Calculated properties

[HSE06@PBE] tetragonal SnSiO4 (space group P-42_1m), N_O (4-fold site), 6.25% N-doped: theoretical widest band gap in the vicinity of the Fermi level = 1.785 eV, theoretical HOMO-LUMO energy gap ΔEHL = 1.760 eV, total magnetic moment per cell = 1 μB, maximum local spin moment = 0.255 μB
[HSE06@PBE] Ga2TeSe (space group R3m), sheet, 2 layers (remark: doubtful): E_vac − E_VBM = 5.85 eV
[RPBE] (100)-oriented rutile TiO2 surface (space group P4_2/mnm), 11.5-Å-thick slab: conduction band minimum below the vacuum level = 5.36 eV [expt.: TiO2 (rutile, P42/mnm): electron affinity 4 eV]
[SevenNet-0 (machine-learned potential)] hexagonal Hf3Fe3Pb2Ge (space group P-6) (remark: doubtful: the cell and its end members may not have kept one structure): E_mix (ref. HfFeGe and HfFePb, both P-62m) = 29.90 meV/atom
[PBEsol] monoclinic BaLa2ZrO6 (space group P2_1/c): lowest ω_opt(Γ) (< 0 if imaginary) = -59.09 cm⁻¹, direction-averaged optical dielectric constant = 4.644, directionally averaged long-wavelength refractive index = 2.155
[PBEsol+D3(BJ)] InBPAs (space group P3m1), (11-20) surface, 3.7 Å film (remark: doubtful: it includes the strain energy of another functional's geometry): E_surf = 0.61 J/m^2
[PBEsol] Rb2SbBr6 (space group Fm-3m), (111) surface, 18.4 Å film: density of states N(E) averaged over approximately EF ± 0.2 eV = 0.323 states/eV per atom
[MACE-MPA-0 (machine-learned potential)] Sr2HfSnO6 (space group I4/m), (100) surface, 8.7 Å film: E_surf = 1.19 J/m^2
[PBE] hexagonal BaAlGe (space group P-6m2), Sn_Al, ε_biaxial = +2.25%, strain plane (0001) in the ordered-cell basis, doping level 1/8: substitutional energy = -0.04 eV
[HSE06@PBE] trigonal InGaN2 (space group P3m1), neutral Ga_In, cell size N_atoms = 36: theoretical widest band gap in the vicinity of the Fermi level = 1.433 eV, theoretical HOMO-LUMO energy gap ΔEHL = 1.433 eV [expt.: In0.5Ga0.5N (alloy, wurtzite, P63mc): band gap 1.75 eV (film, 295 K, optical absorption)]
[LDA] monoclinic Li2SiGeO5 (space group Cc) (remark: doubtful): mh* (harmonic average over directions) = 3.485 m_e
[r2SCAN+D3(BJ)] GeAsSe (space group Pnna), sheet, 3 layers: cleaving energy = 0.31 J/m^2